ZrPdP [Pnma]
functional: r2SCAN meta-GGA
density: 7.95 g/cm³
energy above the lowest-energy combination of other phases: 27 meV per atom
cohesive energy per atom: 5.55 eV/atom
Fermi-level density of states: 0.45 per eV per atom

titanium nitride fluoride [P4/nmm]
functional: HSE06 hybrid DFT
volume per atom: 12.3 Å3/atom

Fe2S3 [Cc]
functional: r2SCAN meta-GGA
volume per atom: 21.5 Å3/atom

Ni₂MnSi [I4/mmm]
functional: r2SCAN meta-GGA
E_form: -0.44 eV/atom

LaAuSn [F-43m]
functional: HSE06 hybrid DFT
calculated minimum direct energy gap: 0.92 eV

YBiSe3 [Pnma]
functional: DFT-LDA
volume per atom: 24.8 Å3/atom

Co₃FeS₈ [R-3]
functional: r2SCAN meta-GGA
density: 4.89 g/cm³
energy above the lowest-energy combination of other phases: 12 meV per atom
cohesive energy per atom: 4.00 eV/atom
Fermi-level density of states: 0.30 per eV per atom

Sc₄In₂TeO₁₂ [P1]
functional: r2SCAN meta-GGA
B0: 175 GPa

ZnTe [R3c]
functional: DFT (PBE)
volume per atom: 35.9 Å3/atom
measured: ZnTe (F-43m): volume = 28.08 Å³/atom (diffraction)

K3Zn2F7 [I4/mmm]
functional: r²SCAN+rVV10
total magnetic moment per atom: 0.00 Bohr magnetons per atom

rock salt rubidium hydride
functional: AFQMC on cohesion (with the RPA's size correction)
auxiliary-field QMC cohesive energy E_coh: 1.84 eV/atom
correlation share of E_coh: 34 %
measured: cohesive energy = 1.82 eV per atom

CaBeSiO₄ [I-4]
functional: HSE06 hybrid DFT
calculated minimum direct energy gap: 7.45 eV
density: 2.90 g/cm³
energy above the lowest-energy combination of other phases: 16 meV per atom